Calculated properties

[r2SCAN meta-GGA] Zn3GeO5 (#9): density = 4.98 g/cm³, energy above competing phases = 102 meV/atom, cohesive energy = 4.12 eV/atom
[r2SCAN meta-GGA] CrBe3 (Pm-3m): volume = 8.7 Å³/atom
[r2SCAN meta-GGA] YPaFe4 (#216): calculated band gap = 0.00 eV
[r²SCAN+rVV10] Ta3Ni4WTe4 (#10): bulk modulus = 59 GPa
[r²SCAN+DMFT at 600 K with a fixed double counting] MoMnP (#62), double counting: fixed, bands: r2scan, kelvin: 600: magnetic ions' share of the states at the poorer edge of the gap by DMFT, taken as 0 if there is no gap or a wide band sets it = 0.00 %
[r2SCAN meta-GGA] GdIn3O6 (Ibca): density = 7.20 g/cm³, energy above competing phases = 45 meV/atom, cohesive energy = 5.10 eV/atom
[r2SCAN meta-GGA] barium orthoborate (Ba3(BO3)2) (#167): static dielectric constant = 11.1
[r²SCAN+rVV10] divanadium pentoxide (V2O5) (#8): formation energy = -2.47 eV/atom [expt.: V2O5 (Pmmn): formation enthalpy = -1551 kJ/mol (powder, 298 K, standard enthalpy quoted from the CRC Handbook)]